| Formula | Space group | System | Method | Remark | ΔE_f [eV per atom] | observed |
|---|---|---|---|---|---|---|
| KIrSe2 | R-3m | - | PBEsol | - | -0.63 | - |
| SrTa2O6 (strontium metatantalate) | P4/mmm | - | HSE06 | - | -3.14 | - |
| AgCSe3 | R-3c | - | PBEsol | - | 0.43 | - |
| KInSe2 | I-42d | - | HSE06 | - | -1.01 | - |
| PtPdZnGa | P4mm | - | vdW-DF2 | - | -0.40 | - |
| TiWNiCu | Pm | - | r2SCAN | - | -0.02 | - |
| C8H5BrN2O6 | P-1 | - | r2SCAN+D3(BJ) | - | -0.25 | - |
| ordered Na0.5Li0.5RuSe3 | C2 | - | revTPSS | doubtful: it includes the strain energy of another functional's geometry | -0.43 | - |
| TiPd2NiGe2 | P-4m2 | - | LDA | doubtful: it includes the strain energy of another functional's geometry | -0.36 | - |
| SrSbAsO6 | P-31c | - | LDA | doubtful: it includes the strain energy of another functional's geometry | -2.03 | - |
| InAl2P2Sb | Imm2 | - | PBEsol | - | -0.28 | - |
| SrAu3Ni2 | P6/mmm | - | HSE06 | - | -0.25 | - |
| Sb2O2Se | Immm | - | PBEsol+D3(BJ) | - | -0.74 | - |
| Hf2PdNi3Al2 | P3m1 | - | HSE06 | doubtful: it includes the strain energy of another functional's geometry | -0.74 | - |
| B2 CuTi | - | - | PET-OMat-S (machine-learned potential) | - | -0.05 | CuTi (P4/nmm): formation enthalpy -22.2 kJ/mol (powder, calorimetry) |
| ordered Sn0.5Ge0.5Sb2Se4 | - | two-dimensional crystal | vdW-DF3-opt2 | doubtful: it includes the strain energy of another functional's geometry | -0.23 | - |
| In6PAs2Sb3 | P1 | - | PBEsol | doubtful: it relaxed to a cell whose proportions differ from the given one's by over 8% | -0.10 | - |
| Sc3Sb2Te | C2/c | - | PBEsol | doubtful: it relaxed to a cell whose proportions differ from the given one's by over 8% | -1.08 | - |
| CuAg2N | C2/m | - | PBEsol | - | 0.61 | - |
| Mg3In2Sn3 | Immm | - | WC | doubtful: it includes the strain energy of another functional's geometry | -0.13 | - |
| Ti2SnS3Se3 | P3m1 | - | rev-vdW-DF2 | - | -0.98 | - |
| ordered Cs0.75Na0.25Te | Immm | - | HSE06 | - | -0.93 | - |
| SnPt2SeS2 | C2/m | - | r2SCAN | - | -0.46 | - |
| Mg2CuAlS4 | I-42m | - | r2SCAN | - | -1.31 | - |